1. Y2Sc3In2N7 (R3m, No. 160), -4.5% biaxial strain in the (0001) plane, other dimensions held: HSE06 (remark: without LO-TO splitting) top optical phonon 716 cm⁻¹
2. Mg2RhAl3 (R-3m): PBEsol (remark: without LO-TO splitting) top optical phonon 464 cm⁻¹
3. HfAl2 (P6/mmm, No. 191): BLYP (remark: without LO-TO splitting) top optical phonon 370 cm⁻¹
4. Heusler MnCo2Ge, at 7.5 GPa: r²SCAN (remark: without LO-TO splitting) top optical phonon 300 cm⁻¹
5. BaIrNiCu (R3m, No. 160), -0.8% biaxial strain in the (0001) plane: r²SCAN (remark: without LO-TO splitting) top optical phonon 247 cm⁻¹
6. Cd2HgZnSe4 (P-4m2): PBEsol (remark: without LO-TO splitting) top optical phonon 204 cm⁻¹
7. cobalt monosilicide (C2/m, No. 12): r²SCAN (remark: without LO-TO splitting) top optical phonon 443 cm⁻¹ [measured: CoSi (P213): highest zone-centre phonon = 420 cm⁻¹ (single crystal, infrared reflectivity)]
8. AgCu2SbSe4 (I-42m, No. 121): PBEsol (remark: without LO-TO splitting) top optical phonon 208 cm⁻¹
9. In3Ga2N4As (R3m, No. 160), +0.75% uniaxial strain along [0001]: PBEsol (remark: without LO-TO splitting) top optical phonon 634 cm⁻¹
10. AlIn3SbAs3 (Pm, No. 6): PBEsol (remark: without LO-TO splitting) top optical phonon 322 cm⁻¹
11. MgCd2Hg2Te5 (R3m, No. 160), +2% biaxial strain in the (0001) plane, other dimensions held: PET-OMat-S+D3(BJ) (machine-learned potential) (remark: without LO-TO splitting) top optical phonon 250 cm⁻¹
12. Nb5Mo3 (P4/mmm), at 3 GPa: r²SCAN (remark: without LO-TO splitting) top optical phonon 257 cm⁻¹
13. NaScS2 (P-3m1, No. 164): PBEsol (remark: without LO-TO splitting) top optical phonon 356 cm⁻¹
14. Ni3PtAl4 (Pmmm, No. 47), on the lattice of Ru3PtAl4: r²SCAN (remark: without LO-TO splitting) top optical phonon 310 cm⁻¹
15. InGaSe2 (Pmn21): LDA (remark: without LO-TO splitting) top optical phonon 270 cm⁻¹
16. NbReMo2Se8 (Pmm2, No. 25), +3% biaxial strain in the (010) plane: rVV10 (remark: without LO-TO splitting) top optical phonon 290 cm⁻¹
17. Pd2Cd5Cu (Cmmm, No. 65), on the lattice of Pd2Cd5Au: HSE06 (remark: without LO-TO splitting) top optical phonon 166 cm⁻¹
18. Sc2InSe (R-3m, No. 166): PBEsol (remark: without LO-TO splitting) top optical phonon 278 cm⁻¹
19. MgCdSn2P2As2 (P1, No. 1), +3% uniaxial strain along [100]: HSE06 (remark: without LO-TO splitting) top optical phonon 348 cm⁻¹
20. YSi2 (P6/mmm): LDA (remark: without LO-TO splitting) top optical phonon 429 cm⁻¹
21. Zr6Si2Al (P-62m, No. 189): PET-OMAD-S (machine-learned potential) (remark: without LO-TO splitting) top optical phonon 392 cm⁻¹
22. LiBaAs (P-6m2, No. 187): PBEsol (remark: without LO-TO splitting) top optical phonon 363 cm⁻¹
23. Sc4AuAg3 (P4/mmm, No. 123): PET-OMat-S (machine-learned potential) (remark: without LO-TO splitting) top optical phonon 212 cm⁻¹
24. ZrTiTe4 (C2/m): LDA (remark: without LO-TO splitting) top optical phonon 253 cm⁻¹
25. hcp gold, +0.5% uniaxial strain along [11-20]: SevenNet-0 (machine-learned potential) (remark: without LO-TO splitting) top optical phonon 110 cm⁻¹
26. BeCd3S4 (P-43m), +0.5% biaxial strain in the (001) plane: r²SCAN (remark: without LO-TO splitting) top optical phonon 451 cm⁻¹
27. CuInO2 (R-3m), on the lattice of CuTlO2: r²SCAN (remark: without LO-TO splitting) top optical phonon 586 cm⁻¹ [measured: unstrained CuInO2 (3-layer polytype, R-3m): highest zone-centre phonon = 678 cm⁻¹ (powder, Raman)]
28. SrPdO3 (C2/m, No. 12), on the lattice of BaPdO3: r²SCAN+D3(BJ)-ATM (remark: without LO-TO splitting) top optical phonon 591 cm⁻¹
29. Ga2Sb2Te5Se (Cm), on the lattice of Ga2Al2Te5Se: rVV10 (remark: without LO-TO splitting) top optical phonon 241 cm⁻¹
30. CoPd8 (I4/mmm, No. 139): r²SCAN (remark: without LO-TO splitting) top optical phonon 210 cm⁻¹
31. Ba2Au2CoO2Se2 (I4/mmm, No. 139): r²SCAN (remark: doubtful; without LO-TO splitting) top optical phonon 360 cm⁻¹
32. LiBeP (P-6m2, No. 187): PBEsol (remark: without LO-TO splitting) top optical phonon 705 cm⁻¹